According to GGA-PBEsol, monoclinic BaCuNiF6 [No. 5] has a maximum local spin moment of 1.751 μ_B.
At the DD-r²SCANH level, C8H28F6N2O4V2 [P-1] (at 0.5 GPa) shows a maximum local spin moment of 1.101 μ_B.
At the LDA level, Mn2SiSe4 [I-42m] shows a maximum local spin moment of 4.314 μ_B.
According to r²SCAN, tetragonal LuFeNSe [No. 123] (remark: not the ground state) has a maximum local spin moment of 3.280 μ_B.
According to MS1, tetragonal CsK2MnSe4 [No. 121] (ferromagnetic alignment) has a maximum local spin moment of 2.051 μ_B.
According to mBEEF, monoclinic NiWO4 [No. 13] (+4.5% uniaxial deformation along [010], cell otherwise fixed) has a maximum local spin moment of 1.695 μ_B. When NiWO4 (P2/c) is measured, the ordered moment is 2.25 μB (for Ni, by neutron diffraction, on a single crystal).
According to LDA+U, tetragonal Ta2VO6 [No. 136] (remark: not the ground state) has a maximum local spin moment of 2.502 μ_B.
At the LAK level, rhombohedral Ag2MnSO6 [No. 146] shows a maximum local spin moment of 2.897 μ_B.
At the HSE06 level, orthorhombic VAu2 [No. 63] ((010) biaxial strain, ε = +2.4%) (remark: doubtful: the result may have an error that comes from the set-up or the analysis) shows a maximum local spin moment of 2.534 μ_B.
At the mTASK level, R-phase BiFeO3 ((11-20) in-plane biaxial strain of +2%, no out-of-plane cell relaxation) shows a maximum local spin moment of 4.188 μ_B. Experiment gives unstrained BiFeO3 (R3c) an ordered moment of 3.8 μB (for Fe, approximate).
At the vdW-DF2 level, hexagonal CsVCl3 [No. 194] (remark: doubtful: the run may have ended in a false, metastable or unconverged electronic or spin state) shows a maximum local spin moment of 2.107 μ_B. In the lab, CsVCl3 (P63/mmc) shows an ordered moment of 1.9 μB (CsNiCl3 type, single crystal, for V, extrapolated to 0 K).
According to HSEsol, rhombohedral TlUF6 [No. 148] has a maximum local spin moment of 1.073 μ_B.
According to r²SCAN+D3(BJ), tetragonal Ca3Fe2O5Br2 [No. 139] ((001) biaxial strain, ε = -3%) (remark: doubtful: the k-mesh, or the interpolation on it, may be too coarse) has a maximum local spin moment of 3.699 μ_B.
According to optPBE-vdW, Y6IrO12 [R-3] has a maximum local spin moment of 1.564 μ_B.
According to PBE+U, V2S3O9 [P1] has a maximum local spin moment of 1.890 μ_B.
According to PBE0, rhombohedral CaNi3SiGe3O12 [No. 148] has a maximum local spin moment of 1.734 μ_B.
According to r²SCAN, orthorhombic FeNbGe2 [No. 59] (↑↓↑↓ spin order) has a maximum local spin moment of 2.533 μ_B.
According to HSE06, orthorhombic SnVF5 [No. 71] (FM) has a maximum local spin moment of 1.634 μ_B.
At the vdW-DF-cx level, cubic WNi4Al [No. 216] (at the lattice parameters of WMn4Al) (remark: doubtful) shows a maximum local spin moment of 0.092 μ_B.
At the HSE06 level, rhombohedral Na2HgMnCl6 [No. 146] (FM) shows a maximum local spin moment of 4.569 μ_B.
According to LDA, β-O has a maximum local spin moment of 0.568 μ_B.
At the HSE12 level, Li2US3 [C2/m] shows a maximum local spin moment of 1.877 μ_B.
According to r²SCAN, rhombohedral FeCuO3 [No. 148] has a maximum local spin moment of 2.223 μ_B.
At the HSE06 level, monoclinic H4CuO2F2 [No. 12] shows a maximum local spin moment of 0.795 μ_B and a median energy of optical excitations of 16.94 eV. In the lab, H4CuO2F2 (C2/m) shows an ordered moment of 0.8 μB (for Cu, neutron diffraction).
At the HSE06 level, rhombohedral MgVO3 [No. 148] (FM) shows a maximum local spin moment of 0.822 μ_B.
At the rVV10 level, PuAl3 [Pm-3m] (+4.5% biaxial strain in the (001) plane, other dimensions held) (remark: doubtful: the result may have an error that comes from the set-up or the analysis) shows a maximum local spin moment of 4.971 μ_B.
At the r²SCAN level, trigonal Rb2CuCrCl6 [No. 164] (uud spin arrangement) shows a maximum local spin moment of 2.732 μ_B and an energy relative to the ferromagnetically initialized state of -0.002 meV per Cr atom.
At the GGA-PBEsol level, hexagonal RbVBr3 [No. 194] (+1.5% uniaxial deformation along [1-100], cell otherwise fixed) shows a maximum local spin moment of 2.591 μ_B, an energy difference ΔE with respect to the unstrained lattice of 0.514 meV per atom and a uniaxial stress (+ tensile, − compressive) of 0.416 GPa. Experimentally, unstrained RbVBr3 (hexagonal, P63/mmc) has an ordered moment of 1.5 μB (for V, extrapolated to 0 K).
According to PBEsol+SOC, tetragonal Cs2MnF5 [No. 123] (remark: not the ground state) has a maximum local spin moment of 3.639 μ_B and a magnitude of the largest atomic orbital magnetic moment of 0.032 μ_B.
At the HSEsol level, monoclinic MnTaSe3 [No. 11] (pressure: 4 GPa) shows a maximum local spin moment of 4.025 μ_B.
At the GGA-PBEsol level, trigonal NaCoRhF6 [No. 149] shows a maximum local spin moment of 2.612 μ_B and a median energy of optical excitations of 6.891 eV.
According to MS0, tetragonal Ba2VInAl2S8 [No. 111] (at the lattice parameters of Sr2VInAl2S8) has a maximum local spin moment of 1.864 μ_B.